DFT results

Q: What does r²SCAN+rVV10 give for As2SeS2 in Cm?
A: The average volume per atom is 26.8 Å³/atom.

Q: What does r²SCAN+U give for Rb2MnBr4 in P4/mmm?
A: The site magnetic moment (max.) is 4.48 μB, the magnetisation μ0M is 0.00 T and the lowest energy among non-FM spin configurations, referenced to FM is -3 meV per magnetic atom.

Q: What does r²SCAN+rVV10 give for LiFeS2 in I-42d?
A: The net magnetization is 0.00 μ_B/atom.

Task: estimate the r2SCAN meta-GGA result for SrHg in Pm-3m.
Answer: net magnetization 0.00 μ_B/atom

Q: What does HSE06 hybrid DFT give for BaAg2S2 in P-3m1?
A: The average volume per atom is 24.2 Å³/atom.
Measurements on it find a volume of 23.97 Å³/atom (diffraction).

Q: What does DFT (PBE) give for LaGa3 in P63/mmc?
A: The average volume per atom is 21.9 Å³/atom.

Q: What does r2SCAN meta-GGA give for CuCo2FeS4 in C2?
A: The formation energy from the elements is -0.51 eV atom⁻¹.

Task: estimate the r²SCAN+U result for Cs2NiPdF6 in P4/mmm.
Answer: density ρ 5.76 g/cm^3 and energy relative to competing phases 25 meV per atom